1. orthorhombic LaInO$_{3}$ in Pnma: RPBE a 6.050 Å, cell parameter along the b axis 8.450 Å, cell parameter along the c axis 5.815 Å; vs measured: a = 5.938, b = 8.214, c = 5.723 Å (295 K, X-ray diffraction, on the paper's own axes)
2. EuO in Fm-3m: HSEsol a 5.056 Å; vs measured: a = 5.144 Å (rock salt, 300 K)
3. TiOBr in Pmmn: HSE06+D3 a 3.464 Å, cell parameter along the b axis 3.749 Å, cell parameter along the c axis 8.349 Å; vs measured: a = 3.485 Å (short in-plane axis, on the paper's own axes)
4. defect chalcopyrite HgGa$_{2}$S$_{4}$: HSE06+D3 a 5.479 Å, cell parameter along the c axis 10.162 Å; vs measured: a = 5.507, c = 10.23 Å (defect chalcopyrite, 298 K)
5. C40 VSi$_{2}$ in P6$_{4}$22: B3LYP a 4.584 Å, cell parameter along the c axis 6.349 Å; vs measured: a = 4.562, c = 6.359 Å (hexagonal, CrSi2 type)
6. YB4 in P4/mbm: BEEF-vdW a 7.102 Å, cell parameter along the c axis 4.019 Å; vs measured: a = 7.111, c = 4.017 Å
7. BaY2CuO5 in Pnma: r2SCAN0 a 12.117 Å, cell parameter along the b axis 5.637 Å, cell parameter along the c axis 7.111 Å; vs measured: a = 12.179, b = 5.659, c = 7.133 Å (diffraction, on the paper's own axes)
8. Cu3PS4 in Pmn21: revPBE+D3 a 7.098 Å, cell parameter along the b axis 6.206 Å, cell parameter along the c axis 5.990 Å; vs measured: a = 7.282, b = 6.339, c = 6.075 Å (diffraction, on the paper's own axes)
9. Ag4V2O7 in Pbca: r2SCAN a 10.783 Å, cell parameter along the b axis 14.110 Å, cell parameter along the c axis 18.734 Å
10. claudetite I (As$_{2}$O$_{3}$): vdW-DF2 a 4.715 Å, cell parameter along the b axis 13.460 Å, cell parameter along the c axis 7.063 Å, lattice angle β 127.53 deg; vs measured: a = 4.546, b = 13.001 Å (X-ray diffraction, on the paper's own axes)
11. CsSmGeSe$_{4}$ in P2$_{1}$2$_{1}$2$_{1}$: LAK a 6.920 Å, cell parameter along the b axis 7.225 Å, cell parameter along the c axis 18.565 Å; vs measured: a = 6.707, b = 7.067, c = 18.334 Å (298 K, diffraction, on the paper's own axes)
12. orthorhombic K$_{3}$SbS$_{4}$: HSE06+D3 a 10.449 Å, cell parameter along the b axis 11.032 Å, cell parameter along the c axis 7.532 Å; vs measured: a = 10.712, b = 11.289, c = 7.705 Å (diffraction, on the paper's own axes)
13. rocksalt CaTe in Fm-3m: BLYP a 6.497 Å; vs measured: a = 6.34 Å (rock-salt, 298 K)
14. K$_{3}$Ta$_{2}$AsSe$_{11}$ in Cc: optB86b-vdW a 14.869 Å, cell parameter along the b axis 12.897 Å, cell parameter along the c axis 9.895 Å, lattice angle β 99.97 deg
15. SiB6 in Pm-3m: LDA a 4.082 Å; vs measured: a = 4.13 Å (diffraction)
16. β-Ag$_{2}$Te: BLYP (remark: it relaxed far from the starting structure) a 14.111 Å, cell parameter along the b axis 6.296 Å, cell parameter along the c axis 9.039 Å, lattice angle β 115.02 deg; vs measured: a = 8.162, b = 4.467, c = 8.973 Å (monoclinic beta phase, P21/c setting, on the paper's own axes)
17. RbCuZrSe$_{3}$ in Cmcm: rev-vdW-DF2 a 3.896 Å, cell parameter along the b axis 15.102 Å, cell parameter along the c axis 10.185 Å; vs measured: a = 3.895 Å (single crystal, 293 K, single-crystal X-ray diffraction, on the paper's own axes)
18. LaPt in Cmcm: HSE06 a 3.986 Å, cell parameter along the b axis 11.055 Å, cell parameter along the c axis 4.602 Å; vs measured: a = 3.974, b = 11.037, c = 4.558 Å (on the paper's own axes)
19. omeiite (OsAs2) in Pnnm: SCAN a 5.395 Å, cell parameter along the b axis 6.178 Å, cell parameter along the c axis 3.020 Å; vs measured: a = 5.412, b = 6.19, c = 3.013 Å (on the paper's own axes)
20. AlTi4N3 in P63/mmc: LDA a 2.939 Å, cell parameter along the c axis 23.063 Å; vs measured: a = 2.99, c = 23.37 Å
21. rocksalt EuSe: r2SCAN a 6.092 Å; vs measured: a = 6.2 Å
22. Mn5Si3-type Zr$_{5}$Si$_{3}$ in P6$_{3}$/mcm: rVV10 a 8.023 Å, cell parameter along the c axis 5.609 Å; vs measured: a = 7.886, c = 5.558 Å (Mn5Si3 type)
23. monoclinic MoO$_{2}$ in P2$_{1}$/c: PBEsol a 5.531 Å, cell parameter along the b axis 4.857 Å, cell parameter along the c axis 5.616 Å, lattice angle β 120.32 deg; vs measured: a = 5.611, b = 4.856, c = 5.628 Å (monoclinic, on the paper's own axes)
24. monoclinic Ba$_{2}$TiO$_{4}$: AM05 a 6.137 Å, cell parameter along the b axis 7.645 Å, cell parameter along the c axis 11.814 Å, lattice angle β 117.33 deg